Formula; Space group; System; Theory; Remark; CBM depth below vacuum [eV]; measured
LiGaSe₂; -; (112̄0) slab, ~8 Å thick, indexed on the ordered crystal's axes, outermost Se replaced by Te; hybrid DFT (HSE06); -; 4.1; -
orthorhombic InGaAlAs₃(100) surface; #44; 4.1 Å thick; DFT (PBEsol); -; 3.8; -
rhombohedral ordered AlP₀.₅As₀.₅(112̄0) surface; #160; 3.9 Å thick; DFT (PBE); -; 3.9; -
GaAs; -; (110) slab, ca. 8 Å thick, outermost arsenic exchanged for antimony; DFT (PBEsol); -; 4.0; -
trigonal PtSSe; #156; ultrathin sheet, 3-layer slab; DFT (PBEsol); doubtful; 4.4; -
zinc blende AlAs(110) surface; -; 12.2 Å thick; PBEsol+D3(BJ); -; 4.3; AlAs (F-43m): electron affinity = 3.5 eV (approximate value)
monoclinic Al₂GeSiO₇(010) surface; #8; 11.8 Å thick; r2SCAN+D3(BJ)-ATM; -; 3.7; -
monoclinic BiSbSeTe₂; #12; ultrathin sheet, 1 monolayer; PBE+D3(BJ); -; 4.3; -
3R-MoSe2; R3m; sheet, 1 layer; DFT (PBE); -; 3.7; -
tetragonal ordered Sc₀.₅Al₀.₅N(110) surface; #123; 6.4 Å thick; DFT (PBEsol); -; 2.4; -
ordered Hf₀.₅Ti₀.₅Si; -; (100) slab, ~7 Å thick, indexed on the ordered crystal's axes, outermost Ti replaced by Zr; revPBE; -; 3.1; -
galena (PbS); Fm-3m; (001) surface, 12.0 Å film; DFT (PBE); -; 3.2; PbS (Fm-3m): electron affinity = 4.6 eV (300 K)
Rb2ClI; P4/mmm; (110) surface, 14.6 Å film; HSE06@PBE; -; 1.4; -
rhombohedral Sb₂Te₃; #166; ultrathin sheet, 3-layer slab; PBE+D3(BJ); -; 4.3; -
Si₃N₄; -; (0001) slab, ca. 7 Å thick, outermost nitrogen exchanged for antimony; PW91; -; 3.8; -
tetragonal LaCuOSe(100) surface; #129; 6.0 Å thick; hybrid DFT (HSE06); -; 2.0; -
2H-SnS₂; -; ultrathin sheet, 4-layer slab; optB88-vdW; -; 5.4; SnS2 (P-3m1): electron affinity = 4.24 eV
ZnGeCl6; C2; sheet, 1 layer; rev-vdW-DF2; -; 5.4; -
cubic ZnTe(110) surface; -; 15.3 Å thick; DFT (PBE); -; 3.7; ZnTe (cubic, F-43m): electron affinity = 3.53 eV (298 K)
hexagonal KCaCO₃F(112̄0) surface; #187; 10.3 Å thick; DFT (PBE); -; 1.7; -
chalcopyrite CuTlSe₂(110) surface; -; 4.1 Å thick; DFT (PBEsol); -; 4.6; -
orthorhombic Zn₃S₂Se(100) surface; #44; 7.7 Å thick; PBE0@PBE; -; 2.9; -
monoclinic ordered MoSe₁.₅Te₀.₅; #8; ultrathin sheet, 2-layer slab; PBE+D3(BJ); doubtful; 3.6; -
LiAsSe2; Cc; (010) surface, 10.8 Å film; DFT (PBEsol); -; 4.5; -
rhombohedral GaAl₄PSb₄(112̄0) surface; #160; 8.5 Å thick; DFT (PBE); -; 4.0; -
Ga3Al2P3As2; Imm2; (100) surface, 7.8 Å film; DFT (PBEsol); -; 4.3; -
greenockite (CdS); -; (101̄0) face, 14.5 Å thick; PBE+D3; -; 4.6; CdS (P63mc): electron affinity = 4.5 eV (approximate value)
orthorhombic Ga₃Sb₂P(010) surface; #44; 18.7 Å thick; PBE+D3(BJ); -; 4.2; -
tetragonal Hg₃S₂Se(100) surface; #119; 8.4 Å thick; DFT (PBEsol); -; 4.8; -
beta-Ga2O3; C2/m; (100) surface, 12.1 Å film; PBE+D3; -; 5.0; electron affinity = 4 eV (single crystal, (100) face, photoemission spectroscopy)
Al₅Ga₃Te₄Se₄; -; neutral Se-site vacancy (site 2 of 3) in a sheet, simulation box of 32 atoms; HSE06@PBE; doubtful; 4.0; -
Ta2AsP; Imm2; (010) surface, 3.4 Å film; DFT (PBEsol); -; 4.8; -